1. Ca3TeO6 in P21/c: HSE theoretical Eg (direct) 5.74 eV, theoretical Eg^SOC 5.46 eV
2. In2Zn3Te6 in C2: HSE theoretical Eg (direct) 1.77 eV
3. Ru3Mg2O8 in C2/m: HSE theoretical Eg (direct) 0.99 eV
4. In4Te3 in Pnnm: HSE theoretical Eg (direct) 0.48 eV, theoretical Eg^SOC 0.44 eV; vs measured: band gap = 0.46 eV, band gap = 0.48 eV
5. Hg3SiS2F6 in P-3m1: HSE theoretical Eg (direct) 4.80 eV
6. GaSeCl in Pnnm: HSE06+D3 theoretical Eg (direct) 3.76 eV, crystallographic density Dx 4.16 g/cc, ΔE vs. competing phases -33 meV/atom; vs measured: GaSeCl (phase not stated): density = 3.54 g/cm³
7. BiSbTe3 in P2/m: HSE06+D3 theoretical Eg (direct) 0.36 eV, crystallographic density Dx 7.57 g/cc, ΔE vs. competing phases -1 meV/atom
8. Nb4Sr5O15 in P-3c1: r2SCANh theoretical Eg (direct) 4.29 eV, theoretical Eg^SOC 4.25 eV, crystallographic density Dx 5.49 g/cc, ΔE vs. competing phases -19 meV/atom; vs measured: optical gap = 4.04 eV (at an unstated temperature, from the onset of diffuse reflectance, on a powder); Nb4Sr5O15 (phase not stated): density = 5.49 g/cm³ (from XRD lattice parameters)
9. Cu2SrO2 in I41/amd: HSE theoretical Eg (direct) 3.19 eV; vs measured: band gap = 3.3 eV (tetragonal, direct)
10. Ta7GdO19 in P-6c2: HSE theoretical Eg (direct) 4.80 eV, theoretical Eg^SOC 4.65 eV
11. HfC2N4 in Pbcn: HSE theoretical Eg (direct) 3.85 eV
12. TlV3O9 in C2/c: r²SCAN theoretical Eg (direct) 2.66 eV
13. GaCd2CuTe4 in I-42m: HSE theoretical Eg (direct) 1.33 eV, crystallographic density Dx 5.75 g/cc, ΔE vs. competing phases 21 meV/atom
14. Sn3Rb2O7 in Pnma: HSE theoretical Eg (direct) 3.41 eV
15. wolframite WNiO4: r2SCANh theoretical Eg (direct) 3.68 eV, crystallographic density Dx 8.02 g/cc, ΔE vs. competing phases -66 meV/atom; vs measured: WNiO4 (P2/c): smallest direct gap = 3.0 eV (nanostructure, UV-Vis-NIR absorbance)
16. PrNHCl in Pnma: HSE (remark: 4f levels left out) theoretical Eg (direct) 4.53 eV
17. Ga2TeS2 in I41md: HSE theoretical Eg (direct) 3.03 eV, theoretical Eg^SOC 2.73 eV
18. cryolite-type InNa3F6: HSE theoretical Eg (direct) 7.57 eV
19. Bi2Si3O9 in P63/m: HSE06+D3 theoretical Eg (direct) 5.14 eV, crystallographic density Dx 5.72 g/cc, ΔE vs. competing phases 3 meV/atom
20. NbBiBa2O6 in R-3: HSE theoretical Eg (direct) 3.14 eV, theoretical Eg^SOC 2.72 eV; vs measured: NbBiBa2O6 (double perovskite, R-3): smallest direct gap = 3.24 eV (film, UV-vis transmission and reflection), band gap = 2.8 eV (film, 300 K, UV-vis-NIR absorption)
21. AgLaOTe in P4/nmm: HSE theoretical Eg (direct) 2.39 eV, crystallographic density Dx 7.25 g/cc, ΔE vs. competing phases -12 meV/atom
22. Mg3N2 in Ia-3: HSE theoretical Eg (direct) 2.78 eV; vs measured: band gap = 2.8 eV
23. In2CaO4 in Pnma: HSE theoretical Eg (direct) 3.58 eV, theoretical Eg^SOC 3.57 eV, crystallographic density Dx 6.31 g/cc, ΔE vs. competing phases 9 meV/atom; vs measured: band gap = 3.2 eV (powder, approximate, RuO2-loaded photocatalyst), band gap = 3.88 eV (orthorhombic, powder, diffuse reflectance)
24. FeBaN2 in Cmce: HSE theoretical Eg (direct) 1.75 eV
25. Suzuki-type Li6MgBr8 in Fm-3m: HSE theoretical Eg (direct) 5.97 eV, theoretical Eg^SOC 5.78 eV, crystallographic density Dx 3.51 g/cc, ΔE vs. competing phases 21 meV/atom
26. In3ScS6 in I41/amd: HSE theoretical Eg (direct) 1.88 eV, crystallographic density Dx 4.08 g/cc, ΔE vs. competing phases 20 meV/atom
27. kyawthuite (BiSbO4): HSE theoretical Eg (direct) 4.39 eV, crystallographic density Dx 8.25 g/cc, ΔE vs. competing phases -67 meV/atom
28. LiNi3O4 in C2/m: HSE theoretical Eg (direct) 2.39 eV, crystallographic density Dx 5.85 g/cc, ΔE vs. competing phases 5 meV/atom
29. MgLi2SiS4 in Pmn21: HSE theoretical Eg (direct) 4.49 eV
30. InBaGeF in P3m1: HSE theoretical Eg (direct) 0.77 eV, theoretical Eg^SOC 0.65 eV, crystallographic density Dx 5.48 g/cc, ΔE vs. competing phases 141 meV/atom
31. Sn3Rh2S3 in R-3: HSE theoretical Eg (direct) 1.10 eV
32. Mo2V2MgS8 in Imm2: HSE theoretical Eg (direct) 1.46 eV